{"compound": "rhombohedral GeSe", "space_group": "R3m", "system": "+2% biaxial strain in the (0001) plane, other dimensions held", "method": "GW (G₀W₀@PBE)", "calculated minimum direct energy gap [eV]": 0.314, "experimental value": "unstrained GeSe (Pnma): smallest direct gap = 1.15 eV (single crystal, room-temperature absorption)"}
{"compound": "ScTaO4", "space_group": "P2/c", "system": "on the lattice of LuTaO4", "method": "DFT-PBE", "remark": "doubtful", "average electron effective mass [m_0]": 2.16}